First-principles data

Calculations on Ga$_{4}$AlP$_{2}$BiSb$_{2}$ (space group Cm) with PET-MAD-S 1.6 (machine-learned potential) yield a compression modulus of 57 GPa.
Calculations on ordered Rb$_{0.5}$K$_{0.5}$O (space group C2/c) with LDA (remark: doubtful: it includes the strain energy of another functional's geometry) yield a formation energy per atom of -1.34 eV per atom.
Calculations on Cd$_{2}$SrO$_{3}$ (space group Cmmm) with CHGNet 0.3.0 (machine-learned potential) yield a lowest optical-branch frequency at the BZ center (negative for an imaginary mode) of -241.7 cm-1.
With BEEF-vdW, we obtain for SnCd$_{2}$Mg (space group P4/mmm) (same cell size and shape as MgAg$_{2}$Sn) a density of states within about 0.2 eV of the Fermi energy of 0.371 states/eV per atom and an average Fermi velocity of 11.97 10⁵ m/s.
Calculations on Pd3Ag (space group Pmm2) with MS-PBEl yield a density of states within about 0.2 eV of the Fermi energy of 1.315 states/eV per atom and an average Fermi velocity of 2.660 10⁵ m/s.
Calculations on W2V4C5Si (space group P3m1) with r2SCAN+SOC yield an average volume per atom of 10.3 Å^3/atom.
Measurements on CdSe (P63mc) find a volume of 28.05 Å³/atom (diffraction). With Stillinger-Weber (force field), we obtain for zinc-blende cadmium selenide (space group F$\bar{4}$3m) an average volume per atom of 27.7 Å^3/atom.
With rVV10, we obtain for alpha-oxygen (O) (P = 6 GPa) (remark: without LO-TO splitting) a highest-frequency Γ mode without LO–TO splitting of 1512 cm-1.
Calculations on TaLaCa$_{2}$O$_{6}$ (space group R$\bar{3}$) (P = 5 GPa) with OFR2 yield a calculated direct gap E$_{g}$,dir of 4.075 eV.
Calculations on Al2AsSb (space group P-4m2) (-1.5% uniaxial strain along [110]) with r2SCAN yield a unit-cell edge length a of 4.171 Å, a lattice parameter c of 5.965 Å, a density of 4.011 g/cm^3, an average nearest-neighbor distance of 2.532 Å, a smallest first-neighbour distance of arsenic of 2.499 Å and a maximum distance from As to its first-shell neighbors of 2.499 Å.
Calculations on CdYLa$_{2}$ (space group P4/mmm) with PET-OMAD-S (machine-learned potential) (remark: without LO-TO splitting) yield a highest-frequency Γ mode without LO–TO splitting of 127 cm-1.
With r2SCAN, we obtain for PdCoTi$_{2}$La (space group I4mm) a formation energy per atom of -0.32 eV per atom.
With r2SCAN, we obtain for CrTe2 (space group Pa-3) an average volume per atom of 25.3 Å^3/atom.
With HSE06, we obtain for Sr4ZnCd (space group Cmmm) a density of states within about 0.4 eV of the Fermi energy of 0.777 states/eV per atom, a Voigt–Reuss–Hill shear modulus of 10.97 GPa, an isotropic Young's modulus in the Voigt–Reuss–Hill (VRH) scheme of 27.19 GPa, a largest normal-mode wavenumber at the simulation cell's Brillouin-zone center of 115.5 cm-1, a Voigt-Reuss-Hill Poisson ratio ν$_{VRH}$ of 0.240 and an isotropic aggregate V$_{P}$ of 2.961 km/s.
As measured, AlCuNi2 (alloy, Pm-3m) has a formation enthalpy of -155.6 kJ/mol (high-temperature direct reaction calorimetry). With MACE-MPA-0 (machine-learned potential), we obtain for AlCuNi$_{2}$ (space group P4/mmm) a formation energy per atom of -0.39 eV per atom.
With optB86b-vdW+U, we obtain for Zr$_{2}$ScN$_{3}$ (space group P$\bar{3}$m1) a calculated energy gap of 0.00 eV.
Experimentally, unstrained Bi2O2Se (I4/mmm) has a volume of 18.49 Å³/atom (diffraction). With r2SCAN, we obtain for bismuth oxyselenide (Bi$_{2}$O$_{2}$Se) (space group I4/mmm) (+0.5% strain applied along the [100] axis) an average volume per atom of 18.7 Å^3/atom.
With r2SCAN, we obtain for InGaAl2Sb4 (space group Amm2) a directional harmonic mean hole mass ⟨1/m$_{h}$*⟩⁻¹ of 0.129 m_e, a Voigt–Reuss–Hill shear modulus of 29.56 GPa, an isotropic Young's modulus in the Voigt–Reuss–Hill (VRH) scheme of 74.47 GPa, a Voigt-Reuss-Hill Poisson ratio ν$_{VRH}$ of 0.260 and an empirical Vickers hardness estimate of 4.463 GPa.
Calculations on VTl$_{3}$Se$_{3}$S (space group R3m) with r2SCAN+SOC yield a ΔE$_{mix}$ vs. I$\bar{4}$3m Tl$_{3}$VS$_{4}$ and I$\bar{4}$3m Tl$_{3}$VSe$_{4}$ of -1.141 meV per atom.
With r2SCAN, we obtain for In3BAs3Sb (space group Pmm2) (remark: without LO-TO splitting) a highest-frequency Γ mode without LO–TO splitting of 540 cm-1.
With PBEsol, we obtain for AlIrTaLi (space group F$\bar{4}$3m) a compression modulus of 192 GPa.
With r2SCAN, we obtain for strontium hexafluoroplumbate (SrPbF$_{6}$) (space group P312) a calculated energy gap of 4.56 eV.
Calculations on Pt$_{2}$SnHfSe$_{8}$ (space group P2/m) (ε = +2.4% along [100], all other strain components zero) with LDA yield a calculated energy gap of 0.00 eV.
With SG4, we obtain for AgWZr (space group P4/nmm) an average volume per atom of 17.8 Å^3/atom.